FeMn<sub>2</sub>F<sub>7</sub> (C2/m) by r2SCAN+U => largest local moment 4.11 Bohr magnetons, magnetization 0.41 T, energy change from FM to the most stable non-FM ordering -77 meV per magnetic atom
TaFeBa<sub>2</sub>O<sub>6</sub> (Cmmm) by r2SCAN+U => magnetic moment per atom 0.00 μB/atom
Li<sub>25</sub>Na<sub>8</sub>F<sub>33</sub> (P-1) by r2SCAN+rVV10 => G 23 GPa, modulus of elasticity in tension 58 GPa
Ni3SnSi2 (Cmc21) by DFT (r2SCAN) => magnetic moment per atom 0.00 μB/atom
RbKPb2S3 (Cc) by hybrid DFT (HSE06) => theoretical electronic band gap 2.49 eV
VHgAgO<sub>4</sub> (C2) by DFT (r2SCAN) => formation energy from the elements -1.42 eV/atom
BiCuCa (P6<sub>3</sub>/mmc), non-spin-polarized by r2SCAN+rVV10 => volume 24.4 A^3/atom
ZnNaAs (P-6m2) by r2SCAN+rVV10 => crystallographic density D<sub>x</sub> 4.08 g/cm^3, energy above the lowest-energy combination of other phases 52 meV per atom, E<sub>coh</sub> per atom 2.44 eV/atom
WHgO<sub>4</sub> (Pnc2) by r2SCANh => volume 12.8 A^3/atom; vs experimental value: WHgO4 (C2/c): volume 13.47 Å³/atom (295 K, diffraction)
CrSe (P4/nmm) by DFT (r2SCAN) => crystallographic density D<sub>x</sub> 4.77 g/cm^3, energy above the lowest-energy combination of other phases 170 meV per atom, E<sub>coh</sub> per atom 3.56 eV/atom, N(E<sub>F</sub>) 0.11 per eV per atom; vs experimental value: CrSe (hexagonal, P63/mmc): density 6.1 g/cm³ (298 K)
CrZn<sub>2</sub>CdTe<sub>4</sub> (I222) by r2SCAN+rVV10 => volume 29.9 A^3/atom
NbTiSrRbO<sub>6</sub> (Pm) by hybrid DFT (HSE06) => theoretical smallest valence-to-conduction band separation at the same k-point 3.47 eV, crystallographic density D<sub>x</sub> 5.32 g/cm^3
CuTi<sub>2</sub>ScB<sub>4</sub> (Pmm2) by DFT (r2SCAN) => K<sub>0</sub> 180 GPa
TaRhO<sub>4</sub> (I4<sub>1</sub>md) by DFT (r2SCAN) => K<sub>0</sub> 249 GPa
AuCsTe (Cmcm) by HSEsol => magnetic moment per atom 0.00 μB/atom
NiMn<sub>2</sub>Ba<sub>2</sub>Sb<sub>4</sub> (P4mm) by DFT (r2SCAN) => magnetic moment per atom 0.00 μB/atom
BaRh2B2 (I4/mmm) by DFT (r2SCAN) => volume 17.5 A^3/atom; vs experimental value: volume 17.24 Å³/atom (diffraction)
Fe<sub>3</sub>NiF<sub>8</sub> (P-3m1) by r2SCAN+U => formation energy from the elements -2.40 eV/atom
Tl<sub>2</sub>CsI<sub>2</sub>Cl (I4/mmm) by r2SCAN+rVV10 => formation energy from the elements -1.22 eV/atom
natisite-type VLi<sub>2</sub>SiO<sub>5</sub> by DFT-PBEsol => formation energy from the elements -2.53 eV/atom
CdLi<sub>2</sub>O<sub>2</sub> (Fdd2) by hybrid DFT (HSE06) => theoretical electronic band gap 3.19 eV
Nb<sub>2</sub>Ti<sub>6</sub>Se (P-62m) by DFT (r2SCAN) => crystallographic density D<sub>x</sub> 5.91 g/cm^3, energy above the lowest-energy combination of other phases 152 meV per atom, E<sub>coh</sub> per atom 4.99 eV/atom, N(E<sub>F</sub>) 1.04 per eV per atom
SrO (P6<sub>3</sub>/mmc) by hybrid DFT (HSE06) => theoretical electronic band gap 4.54 eV; vs experimental value: SrO (Fm-3m): band gap 5.8 eV
LiNaCO<sub>3</sub> (P-6) by hybrid DFT (HSE06) => theoretical smallest valence-to-conduction band separation at the same k-point 6.61 eV
CdBaAsF (P4/nmm) by DFT (r2SCAN) => crystallographic density D<sub>x</sub> 6.08 g/cm^3, energy above the lowest-energy combination of other phases -20 meV per atom, E<sub>coh</sub> per atom 3.81 eV/atom
NbNBr (Pmmn) by r2SCAN+rVV10 => volume 19.3 A^3/atom
GdB<sub>12</sub> (Fm-3m) by DFT-PBE => largest local moment 6.87 Bohr magnetons, magnetization 0.00 T, abs((N_↑ − N_↓)/(N_↑ + N_↓)) at E<sub>F</sub> 0.0 %, energy change from FM to the most stable non-FM ordering -23 meV per magnetic atom
Pd<sub>2</sub>LiP (Fm-3m) by DFT (r2SCAN) => crystallographic density D<sub>x</sub> 7.99 g/cm^3, E<sub>coh</sub> per atom 3.80 eV/atom, N(E<sub>F</sub>) 0.475 per eV per atom
B2 RuV (Pm-3m) by DFT-PBE => magnetic moment per atom 0.30 μB/atom
Co<sub>4</sub>MnTiSi<sub>2</sub> (P4/mmm) by DFT-PBE => formation energy from the elements -0.54 eV/atom
UNI (P4/nmm) by r2SCAN+rVV10 (remark: the magnetic order is undecided) => magnetic moment per atom 0.67 μB/atom
Au<sub>3</sub>V (Pm-3m) by DFT (r2SCAN) => formation energy from the elements -0.01 eV/atom